Calculated properties

Li2AgBi (Cmcm) was studied in r²SCAN, where its mean atomic volume equals 21.8 Å^3/atom. As measured, Li2AgBi (F-43m) has a volume of 19.10 Å³/atom (diffraction).
Within GGA-PBE, trigonal Mg5Zn3S7Se (P3m1) is found to have a mean atomic volume of 22.4 Å^3/atom.
CuAu-ordered InGaSb2 (uniaxially strained by -2% along [110]) was studied in PET-OMat-S (machine-learned potential), where its mean atomic volume equals 33.0 Å^3/atom.
SiO2 (P6222) (-2% biaxial strain in the (0001) plane) was studied in non-SCC DFTB (tight binding), where its mean atomic volume equals 12.8 Å^3/atom. Experiment gives unstrained SiO2 (P6222) a volume of 13.23 Å³/atom (diffraction).
trigonal LiAgB2C2 (P-3m1) was studied in r²SCAN, where its mean atomic volume equals 8.8 Å^3/atom.
rhombohedral In2Ga2AlSb5 (indium gallium aluminum antimonide) (R3m) (ε_biax = -0.75% in the (0001) plane) was studied in r²SCAN, where its mean atomic volume equals 31.2 Å^3/atom.
Within r²SCAN, cubic Ba2BiTaO6 (Fm-3m) is found to have a mean atomic volume of 15.9 Å^3/atom.
trigonal Ga3PAsSb (P3m1) was studied in PET-OMat-S (machine-learned potential), where its mean atomic volume equals 24.8 Å^3/atom.
Ba2ScNbO6 (Pmm2) (+1.2% biaxial strain in the (010) plane) was studied in CHGNet 0.3.0 (machine-learned potential), where its mean atomic volume equals 14.8 Å^3/atom.
In3GaAs4 (P-43m) was studied in GGA-PBE, where its mean atomic volume equals 28.1 Å^3/atom.
orthorhombic Pb2O3 (lead oxide) (Cmcm) was studied in LDA, where its mean atomic volume equals 14.9 Å^3/atom. Measurements on Pb2O3 (P21/c) find a volume of 15.28 Å³/atom (diffraction).
AlVC2 (R3m) was studied in GGA-PBEsol, where its mean atomic volume equals 11.7 Å^3/atom.
rhombohedral Cu3TeS3Cl (R3m) (ε_biax = -0.5% in the (11-20) plane) was studied in SevenNet-0 (machine-learned potential), where its mean atomic volume equals 20.4 Å^3/atom. When unstrained Cu3TeS3Cl (R3m) is measured, the volume is 20.34 Å³/atom (293 K, diffraction).
Within PET-OMAD-S (machine-learned potential), Cu4InAu3Sn4 (P4mm) (-0.8% biaxial strain in the (001) plane) is found to have a mean atomic volume of 18.2 Å^3/atom.
orthorhombic ZrSi2C2Sn (Imm2) was studied in GGA-PBEsol, where its mean atomic volume equals 15.4 Å^3/atom.
Within GGA-PBE, orthorhombic Ge3Si7 (Imm2) (ε_biax = -1.5% in the (001) plane) is found to have a mean atomic volume of 21.0 Å^3/atom.
Within revPBE, Y2InGaO6 (P-6m2) (at 1.5 GPa) is found to have a mean atomic volume of 13.7 Å^3/atom.
trigonal IrPd2NiSi2 (iridium palladium nickel silicide) (P3m1) was studied in PET-OMat-S (machine-learned potential), where its mean atomic volume equals 14.4 Å^3/atom.
Within PET-OMat-S (machine-learned potential), monoclinic IrPt3Si4 (iridium platinum silicide) (Pm) (uniaxially strained by -3% along [001]) is found to have a mean atomic volume of 14.9 Å^3/atom.
rhombohedral GeTe (at a pressure of 4.5 GPa) was studied in SCAN, where its mean atomic volume equals 24.5 Å^3/atom. Experimentally, GeTe (Fm-3m) at ambient pressure has a volume of 27.16 Å³/atom (diffraction).
Within PET-OMat-S (machine-learned potential), tetragonal CoNiB2 (cobalt nickel boride) (P4/mmm) is found to have a mean atomic volume of 7.8 Å^3/atom.
rhombohedral Cu2PtWO6 (copper platinum tungsten oxide) (R-3) was studied in GGA-PBEsol, where its mean atomic volume equals 10.5 Å^3/atom.
Within GGA-PBE, orthorhombic WPO5 (Pnma) is found to have a mean atomic volume of 14.3 Å^3/atom. Measurements on WPO5 (Pna21) find a volume of 13.67 Å³/atom (diffraction).
Within PET-OMat-S (machine-learned potential), HfTi4C2N3 (Imm2) (-1% biaxial strain in the (001) plane) is found to have a mean atomic volume of 10.2 Å^3/atom.
rhombohedral Ga2ScAlO6 (gallium scandium aluminum oxide) (R3) (R3 ordering, 100% unlike pairs) was studied in SevenNet-0 (machine-learned potential), where its mean atomic volume equals 10.2 Å^3/atom.
Within PET-MAD-S 1.6 (machine-learned potential), tetragonal In5Te3S2 (I4/mmm) (uniaxially strained by -4.5% along [100]) is found to have a mean atomic volume of 26.8 Å^3/atom.
trigonal In2Ga2SSe3 (P3m1) was studied in PBE+D3(BJ), where its mean atomic volume equals 26.2 Å^3/atom.
Within vdW-DF-cx, orthorhombic Ta2MoO8 (tantalum molybdenum oxide) (Cmmm) is found to have a mean atomic volume of 13.9 Å^3/atom.
Within Stillinger-Weber (force field), zinc-blende CdTe (F-43m) (-2% biaxial strain in the (001) plane) is found to have a mean atomic volume of 33.3 Å^3/atom. Experimentally, unstrained CdTe (F-43m) has a volume of 34.01 Å³/atom (diffraction).
hexagonal ZnS (zinc sulfide) (P63mc) (initial symmetry P63mc, configuration 1) was studied in Stillinger-Weber (force field), where its mean atomic volume equals 19.7 Å^3/atom. Experiment gives ZnS (8-layer polytype, P63mc) a volume of 19.71 Å³/atom (diffraction).
Within CHGNet 0.3.0 (machine-learned potential), monoclinic HfTi3O8 (hafnium titanium oxide) (C2/m) is found to have a mean atomic volume of 11.2 Å^3/atom.
Within LDA, B2 ZnAu (Pm-3m) is found to have a mean atomic volume of 14.9 Å^3/atom. Experiment gives ZnAu (Pm-3m) a volume of 16.23 Å³/atom (diffraction).